| Crystal | Space group | Theory | Volume [Å³ per atom] | expt. |
|---|---|---|---|---|
| Sn3S2Se4 | C2/m, #12 | r2SCAN+D3(BJ) | 25.3 | - |
| PdNi | C2/m, #12 | DFT-PBEsol | 12.6 | - |
| Al4GeO8 | C2/m, #12 | MACE-MPA-0 (machine-learned potential) | 10.2 | - |
| BaSrTi2O6 | Fm-3m | DFT-PBEsol | 12.2 | - |
| TeSe | P2, #3 | PBE+D3(BJ) | 28.1 | - |
| CaPd2As2 | I4/mmm | DFT-r2SCAN | 19.0 | - |
| ordered Sn0.25Ge0.5Si0.25O2 | P2, #3 | SevenNet-0 (machine-learned potential) | 9.8 | - |
| SrCaVTaO6 | Pmmm, #47 | DFT-PBE | 12.5 | - |
| CuPt-ordered InP0.5As0.5 | R3m, #160 | PET-OMat-S (machine-learned potential) | 28.0 | - |
| hcp Mg | P63/mmc | DFT-PBE | 22.9 | volume = 23.24 Å³/atom (diffraction) |
| Zn2STe | P3m1 | DFT-PBEsol | 23.3 | - |
| D019 WCo3 | P63/mmc, #194 | DFT-PBE | 11.6 | volume = 11.69 Å³/atom (diffraction) |
| MgSiO3 | C2/m | rigid-ion Morse (force field) | 9.5 | MgSiO3 (Pbca): volume = 10.40 Å³/atom (diffraction) |
| LaRhGe3 | I4mm | DFT-r2SCAN | 19.8 | - |
| BaTe3 | P-421m | DFT-PBEsol | 33.0 | - |
| ordered Ge0.375Sn0.5Si0.125 | Cm, #8 | PET-MAD-S 1.6 (machine-learned potential) | 30.1 | - |